DFT results

α-hafnium
functional: PBE+D3
mean atomic volume: 22 Å³ per atom
experimental value: volume 22.38 Å³/atom (diffraction)

tetragonal RhTi
functional: PBE0
length of lattice vector a: 2.918 Å
c-axis lattice parameter: 3.434 Å
experimental value: a = 4.173 Å (CuAu type)

perovskite KCuF3 (I4/mcm)
functional: hybrid DFT (HSE06)
NAC-corrected ω_max at Γ: 546 cm^-1

zinc-blende ZnS
functional: revPBE
zone-center TO phonon frequency: 250 cm^-1
experimental value: zone-centre TO phonon 274 cm⁻¹ (zincblende, 298 K, Raman scattering)

defect chalcopyrite mercury thiogallate (I-4, #82)
functional: RPBE
formation energy per atom: -0.5 eV per atom

KV4O10 (Cmcm)
functional: PBE+D3
remark: the same as without the splitting, since it is a metal in PBE+D3
NAC-corrected ω_max at Γ: 1047 cm^-1

tetragonal SrC2 (I4/mmm)
functional: hybrid DFT (HSE06)
computed band gap Eg: 3.0 eV

CsCdAuS2 (Cmme), on the r2SCAN+rVV10 structure
functional: r²SCAN with spin-orbit coupling
computed band gap Eg: 2.4 eV
experimental value: CsCdAuS2 (orthorhombic): band gap 3.06 eV

orthorhombic indium(I) iodide (Cmcm, #63), on the r2SCAN+rVV10 structure
functional: mBJ
computed band gap Eg: 1.3 eV

scheelite-type lead tungstate
functional: r²SCAN+D3
remark: D3 may have made this false
stiffness matrix element C33: 100 GPa
stiffness matrix element C44: 26.6 GPa
stiffness matrix element C66: 43.3 GPa

tetragonal uranium diarsenide (P4/nmm, #129)
functional: HSEsol
mean atomic volume: 21 Å³ per atom
experimental value: volume 21.15 Å³/atom (diffraction)

orthorhombic In2Eu3P4 (Pnnm, #58)
functional: optB88-vdW
mean atomic volume: 25 Å³ per atom
experimental value: volume 25.59 Å³/atom (90 K, diffraction)

trigonal selenium
functional: PBE0
optical permittivity ε_opt: 5.27
experimental value: electronic permittivity 8 (in the basal plane, 298 K, crystalline)

orthorhombic Ga2EuSe4 (Fddd, #70)
functional: DFT-PBEsol
mean atomic volume: 25 Å³ per atom
experimental value: volume 26.18 Å³/atom (diffraction)

orthorhombic Cu3Bi6S10I (Pnma, #62)
functional: DFT (r2SCAN)
crystal cohesive energy: 3.18 eV per atom

HgIn2Te4 (I-42m)
functional: PET-MAD, Reuss's bound at 300 K, on a structure that the potential relaxed and DFT didn't
bulk modulus B0: 25 GPa
experimental value: bulk modulus 29.9 GPa (defect stannite, single crystal, ultrasonic pulse superposition)

berthierite (FeSb2S4) (Pnma)
functional: PBE+D3
mean atomic volume: 19 Å³ per atom
experimental value: volume 21.65 Å³/atom (diffraction)

cubic barium titanate (Pm-3m, #221)
functional: DFT-PBE
bulk modulus B0: 163 GPa
experimental value: bulk modulus 200 GPa (cubic perovskite)

B20 RuGe (P213)
functional: OFR2
length of lattice vector a: 4.839 Å
experimental value: a = 4.846 Å (FeSi type, x-ray diffraction)

ZrPt (Cmcm)
functional: BLYP
mean atomic volume: 20 Å³ per atom
experimental value: ZrPt (Pm-3m): volume 18.13 Å³/atom (diffraction)

rutile ruthenium dioxide
functional: SCAN
Ru spin moment: 0.79 μ_B

infinite-layer NiLaO2
functional: optB88-vdW
Ni spin moment: 0.65 μ_B

monoclinic barium azide (P2_1/m, #11)
functional: PBE0
static k value: 7
experimental value: static permittivity 7.7

ilmenite iron(II) titanate (R-3, #148)
functional: LAK
stiffness matrix element C33: 260 GPa
stiffness matrix element C44: 57.1 GPa
stiffness matrix element C66: 96.8 GPa

C15b Ni5Zr
functional: LAK
Zr spin moment: 0.22 μ_B
Ni spin moment: 0.98 μ_B

anglesite (lead sulfate)
functional: r²SCAN+rVV10
crystal cohesive energy: 4.57 eV per atom
experimental value: cohesive energy 2390.4 kJ/mol (standard enthalpy of atomisation at 298 K)

monteponite (cadmium oxide)
functional: hybrid DFT (HSE06)
zone-center TO phonon frequency: 249 cm^-1
experimental value: zone-centre TO phonon 270 cm⁻¹ (cubic)

cesium silver bismuth bromide double perovskite
functional: revPBE
mean atomic volume: 40 Å³ per atom

tetragonal Sn2RbBr5 (I4/mcm, #140)
functional: r²SCAN+D3
formation energy per atom: -1.2 eV per atom

CdP4 (P21/c), on the r2SCAN structure
functional: HSE06 with spin-orbit coupling
computed band gap Eg: 1.0 eV
experimental value: band gap 0.91 eV

α-cesium chloride (Pm-3m, #221)
functional: DFT-PBEsol
mean atomic volume: 34 Å³ per atom
experimental value: volume 34.84 Å³/atom (diffraction)

hexagonal Co3YB2 (P6/mmm, #191)
functional: DFT-PBEsol
length of lattice vector a: 4.949 Å
c-axis lattice parameter: 2.978 Å
experimental value: a = 5.042 Å (298 K)